Calculated properties

Formula; Symmetry; System; experiment; Method; Remark; Theoretical band gap Eg [eV]
orthorhombic GeSc2Se2Te2; Pmm2, no. 25; (010) in-plane biaxial strain of +1.5%; -; PBEsol; doubtful: the gap is so narrow that the bands may be crossed or inverted; 0.05
vacancy-ordered double perovskite Cs2TeCl6; Fm-3m, no. 225; -; optical gap = 2.51 eV (powder, optical absorption edge); HSE06@PBE; -; 3.39
InAl2PAs2; Cm; -; -; PBE0@PBE; -; 2.58
hexagonal GaP; P6_3mc, no. 186; in the GaAs lattice; GaP (P63mc): band gap = 2.19 eV (nanostructure, film, 10 K, photoluminescence excitation); GW (G0W0 from PBE); -; 1.56
orthorhombic HfTiGe2; Pmma, no. 51; (001) in-plane biaxial strain of -0.75%; -; LAK; -; 0.00
monoclinic MnPS3; C2/m, no. 12; uniaxially strained by +1.5% along [010]; unstrained MnPS3 (layered MPS3 structure, C2/m): band gap = 2.94 eV (5 K, optical); r2SCAN+rVV10; -; 1.93
rhombohedral BiSbSe2Te; R3m, no. 160; -; BiSbSe2Te (phase not stated): band gap = 0.3 eV (single crystal, approximate, bulk gap of topological insulator); LDA; -; 0.27
CuPt-ordered Ga2PAs; -; (11-20) in-plane biaxial strain of +1.5%, no out-of-plane cell relaxation; unstrained Ga2PAs (alloy, F-43m): band gap = 2.0 eV (300 K); PBEsol; -; 0.68
tetragonal BaTiO3; I4/m, no. 87; (001) in-plane biaxial strain of +1%; unstrained BaTiO3 (tetragonal, P4mm): band gap = 3.3 eV; LDA; -; 2.47
Zn5S3Se2; R3m; -; -; r2SCAN; -; 2.08
BiInO3; Pnma; -; -; PBE; -; 2.35
orthorhombic Ru7Rh; Amm2, no. 38; -; -; r2SCAN; -; 0.00